Computed values

HLE17 gives strontium peroxide(100) (Immm) (6.3 Å film) an E_vac − E_VBM of 4.36 eV. GFN1-xTB (tight binding) gives 2H-tungsten disulphide (P6₃/mmc) (remark: doubtful) a me* of 1.00 m_0. LDA gives V₃Cr₅(110) (P4/mmm) (10.1 Å film) (remark: doubtful: it includes the strain energy of another functional's geometry) a surface formation energy of 3.46 J/m². PBEsol gives a substitutional vanadium impurity at the silicon site in monoclinic Cu₂SiS₃ (Cc) (1 in 6) a net spin magnetisation per cell of 1 μB and a largest single-site spin moment (m_max) of 0.964 μB. revTPSS predicts that pyrite-type platinum pernitride (remark: doubtful: it includes the strain energy of another functional's geometry) has an enthalpy of formation of 0.51 eV/atom. PBEsol gives Ta6CrGa (Pm-3) a density of states within about 0.4 eV of the Fermi energy of 0.796 states/eV per atom, a spin polarisation of the electronic states near the Fermi level of -10.93 %, a G_VRH of 94.07 GPa, a polycrystalline Young's modulus (Hill) of 244.2 GPa, a single-crystal elastic constant C11 of 374.4 GPa and a single-crystal elastic constant C12 of 114.5 GPa. LDA gives KGeVCl₆(112̄0) (P312) (13.0 Å film) a largest single-site spin moment (m_max) of 1.845 μB. r2SCAN predicts that a substitutional niobium impurity in face-centered cubic platinum (3.7% Nb) has a lattice constant a of 3.945 Å, an average distance from the dopant site to its 12 nearest neighbors of 2.755 Å and a relative variation of the volume per atom of 0.375 %. r2SCAN gives Pd₂Zn₅(100) (P4/mbm) (8.7 Å film) an average nearest-neighbour interatomic distance of 2.543 Å, a slab thickness d between the centres of the outermost atoms of 8.005 Å and a minimum nearest-neighbour distance of 2.478 Å. r2SCAN predicts that delafossite cuprous ferrite (R3̄m) has a density of states within about 0.4 eV of the Fermi energy of 0.246 states/eV per atom, a spin polarisation of the electronic states near the Fermi level of 3.04 % and a largest single-site spin moment (m_max) of 4.102 μB. Experiment gives CuFeO2 (R-3m) an ordered moment of 4.4 μB (for Fe, by neutron diffraction). PBEsol gives the neutral selenium vacancy in LaPSe (Pnma) (24-atom cell, from the pure elements) an E_form of 2.93 eV. r2SCAN predicts that GeSi₅(010) (P2₁/m) (5.8 Å film, hydrogen-capped) has an E_vac − E_VBM of 4.95 eV. HSE06 gives V₃Cu(100) (Cmmm) (9.2 Å film) a density of states within about 0.2 eV of the Fermi energy of 0.548 states/eV per atom. r2SCAN predicts that Bi₅As₃Se₁₂ (Pm) (remark: doubtful: it relaxed to a cell whose proportions differ from the given one's by over 8%) has a theoretical band-gap energy of 0.83 eV. r2SCAN predicts that the neutral arsenic vacancy in Zr₄Sb₂AsP (P3̄m1) (32-atom cell) has an average displacement of first-nearest-neighbor atoms away from the defect site of -0.019 Å and a greatest distance moved by any host atom of 0.074 Å. WC predicts that CaLaZn(100) (I4mm) (5.4 Å film) has a density of states within about 0.2 eV of the Fermi energy of 0.910 states/eV per atom. optPBE-vdW predicts that a substitutional lithium impurity at the nickel site in Sc₄Ni₂ZnGa (R3̄m) (1 in 8) has a density of states within about 0.4 eV of the Fermi energy of 0.746 states/eV per atom. HISS predicts that Cr₂TaNbC₄(112̄0) (R3̄m) (6.1 Å film) has a total magnetic moment per atom of 0.72 Bohr magnetons per atom. r2SCAN+D3(BJ) predicts that a sheet of TaSe2 (P-6m2) (4 layers) has a density of states within about 0.2 eV of the Fermi energy of 0.769 states/eV per atom. HSE12s predicts that MoCo₈(001) (I4/mmm) (3.5 Å film) has a density of states within about 0.2 eV of the Fermi energy of 0.170 states/eV per atom, a spin polarisation of the electronic states near the Fermi level of 41.21 % and a largest single-site spin moment (m_max) of 2.360 μB. HSE06 predicts that YTi₂Rh₂(100) (I4/mmm) (8.4 Å film) has a theoretical band-gap energy of 0.00 eV. vdW-DF-C09 predicts that the (10-10) surface of CaPtAl (P-62m) (5.9 Å film) (remark: doubtful) has a work function of 2.31 eV. PBEsol predicts that Bi₃Te₂Se₂(110) (C2/m) (8.3 Å film) has an E_vac − E_VBM of 4.19 eV. TASK gives a substitutional cobalt impurity at the magnesium site in magnesium germanium arsenide (I4̄2d) (1 in 8) a net spin magnetisation per cell of 3 μB and a largest single-site spin moment (m_max) of 2.381 μB. r2SCAN gives a substitutional sulfur impurity at the phosphorus site in BaAs₂P (C2/m) (1 in 8) a lattice constant a of 12.00 Å, a cell parameter along the b axis of 8.010 Å, a unit-cell edge length c of 4.969 Å, an average distance from the dopant site to its 3 nearest neighbors of 2.526 Å and a relative variation of the volume per atom of 0.806 %. OFR2 predicts that YRuZn₂ (I4/mmm) has a density of states within about 0.2 eV of the Fermi energy of 0.372 states/eV per atom and a mean Fermi speed of 6.089 10⁵ m/s. PBEsol gives a substitutional germanium impurity at the tin site in CsKZnSn (P2₁/m) (1 in 8) a substitution energy of 0.23 eV. LDA gives Hf₃Zr₆N (Cmc2₁) a theoretical band-gap energy of 0.00 eV. PBEsol predicts that a neutral N vacancy (site 1 of 2) in Hf5CN4 (I4/mmm) (50-atom cell) has a density of states within about 0.4 eV of the Fermi energy of 0.270 states/eV per atom. r2SCAN predicts that the (110) surface of Zr2Pt2GaSb (I-42d) (4.4 Å film) has an average nearest-neighbour interatomic distance of 2.595 Å, a slab thickness d between the centres of the outermost atoms of 2.737 Å and a minimum nearest-neighbour distance of 2.520 Å. PBEsol predicts that Sb substituting for Si (site 5 of 5) in VMo4Si10 (I4/mmm) (5% Sb) has a density of states within about 0.4 eV of the Fermi energy of 0.191 states/eV per atom. HSE06 gives In substituting for Sc in Sc2ZrN2 (R-3m) (1 in 14) a density of states within about 0.4 eV of the Fermi energy of 0.395 states/eV per atom.